Computed values

With HSE06 hybrid DFT, we obtain for InGa5As3Sb3 (Pmm2) a calculated largest energy gap near the Fermi level of 0.517 eV and a calculated energy of the lowest unoccupied state relative to the highest occupied state of 0.517 eV.
Measurements on undoped Ta2O5 (phase not stated) find a band gap of 4.0 eV (approximate). With DSH, we obtain for Cu substituting for Ta in B-Ta2O5 (C2/c) (1 in 12) a calculated largest energy gap near the Fermi level of 3.429 eV.
Calculations on V_N^0 in Ge1 H2 K3 N1 O3 (P-1) (40 atoms/cell) with GW (G0W0 from HSE06) yield a calculated largest energy gap near the Fermi level of 3.672 eV and a calculated energy of the lowest unoccupied state relative to the highest occupied state of 1.850 eV.
When MgMoO4 (C2/m) is measured, the optical gap is 4.97 eV (the energy at which the edge's Urbach tails converge, from 100 to 500 K, by optical absorption, on a single crystal). With SCAN+rVV10, we obtain for Ag_Mg in wolframite-type magnesium molybdate (P2/c) (1 out of 4) a calculated largest energy gap near the Fermi level of 1.239 eV and a calculated energy of the lowest unoccupied state relative to the highest occupied state of 0.000 eV.
Calculations on Mg1 S1 Te3 Zn3 (Amm2) with DD-RSH-CAM yield a calculated largest energy gap near the Fermi level of 1.734 eV and a calculated energy of the lowest unoccupied state relative to the highest occupied state of 1.734 eV.
In experiments on TeO3 (R-3c), the band gap is 3.25 eV (VF3-type rhombohedral (phase I, beta-TeO3), powder). Calculations on β-tellurium(VI) oxide with QSGW yield a calculated largest energy gap near the Fermi level of 4.340 eV and a calculated energy of the lowest unoccupied state relative to the highest occupied state of 4.340 eV.
In experiments on Mg2SiO4 (forsterite, olivine, Pnma), the band gap is 8.8 eV (approximate). Calculations on Mg2SiO4 (Cmc21) with DFT (PBEsol) yield a calculated largest energy gap near the Fermi level of 4.712 eV and a calculated energy of the lowest unoccupied state relative to the highest occupied state of 4.712 eV.
With HSE06 hybrid DFT, we obtain for Tl_In in In1 P1 S3 Se1 (P1) (25% Tl doping) a calculated largest energy gap near the Fermi level of 2.362 eV and a calculated energy of the lowest unoccupied state relative to the highest occupied state of 2.362 eV.
Calculations on Cu2 Ni1 O5 Si1 (C2/m) with HSE06 hybrid DFT yield a calculated largest energy gap near the Fermi level of 3.058 eV, a calculated energy of the lowest unoccupied state relative to the highest occupied state of 3.058 eV and a largest on-site spin moment of 1.753 μB.
Calculations on V_Al^0 in Al2 O5 Sn1 (Cmcm) (48 atoms/cell) with HSE06 hybrid DFT yield a calculated largest energy gap near the Fermi level of 2.156 eV, a calculated energy of the lowest unoccupied state relative to the highest occupied state of 2.156 eV, a total magnetic moment per cell of 3 μB and a largest on-site spin moment of 0.777 μB.
With r2SCAN meta-GGA, we obtain for a neutral Al-on-Ga antisite (site 3 of 4) in Ga4Al4P7As (R3m) (48-atom cell) a calculated largest energy gap near the Fermi level of 1.411 eV and a calculated energy of the lowest unoccupied state relative to the highest occupied state of 1.411 eV.
Measurements on TiS2 (CdI2 type, P-3m1) find a band gap of 0.3 eV (single crystal). With DD-r2SCANH, we obtain for TiS2 (I4/m) a calculated largest energy gap near the Fermi level of 0.898 eV and a calculated energy of the lowest unoccupied state relative to the highest occupied state of 0.898 eV.